Computed values

Al2S3 [R-3c], +3% biaxial strain in the (0001) plane; GGA-PBE (remark: without LO-TO splitting); highest optical phonon frequency at Γ: 374 1/cm
tetragonal BiGeS₄Sb [#119]; GGA-PBE (remark: without LO-TO splitting); highest optical phonon frequency at Γ: 207 1/cm
delafossite CuRhO2 [R-3m], +3% biaxial strain in the (0001) plane, other dimensions held; SevenNet-0 (machine-learned potential) (remark: without LO-TO splitting); highest optical phonon frequency at Γ: 539 1/cm
cubic AuO₂ (gold dioxide) [#227]; PET-OMat-S (machine-learned potential) (remark: without LO-TO splitting); highest optical phonon frequency at Γ: 467 1/cm
tetragonal CdCuO₂ [#123]; rev-vdW-DF2 (remark: without LO-TO splitting); highest optical phonon frequency at Γ: 581 1/cm
orthorhombic Si₅Sn₂ [#74]; GFN1-xTB (tight binding) (remark: doubtful: it relaxed to a cell whose proportions differ from the given one's by over 8%; without LO-TO splitting); highest optical phonon frequency at Γ: 455 1/cm
trigonal N₃Sc₂Y [#164], ε_[0001] = +2%, uniaxial; GGA-PBEsol (remark: doubtful: the k-mesh, or the interpolation on it, may be too coarse; without LO-TO splitting); highest optical phonon frequency at Γ: 602 1/cm
Mg10SSe8Te [Cm]; PET-MAD-S 1.6 (machine-learned potential) (remark: without LO-TO splitting); highest optical phonon frequency at Γ: 351 1/cm
monoclinic CoIr₂NiSi₄ [#6]; MACE-MPA-0 (machine-learned potential) (remark: without LO-TO splitting); highest optical phonon frequency at Γ: 409 1/cm
ZnGeN2 [R-3m]; GGA-PBE (remark: without LO-TO splitting); highest optical phonon frequency at Γ: 612 1/cm; vs experimental value: ZnGeN2 (Pna21): highest zone-centre phonon = 785.9 cm⁻¹ (single crystal, polarized micro-Raman)
CoAl [P213]; PET-OMat-S (machine-learned potential) (remark: without LO-TO splitting); highest optical phonon frequency at Γ: 399 1/cm
orthorhombic Br₂F₂Sn [#65], (010)-plane biaxial strain: +2.4%; rVV10 (remark: without LO-TO splitting); highest optical phonon frequency at Γ: 311 1/cm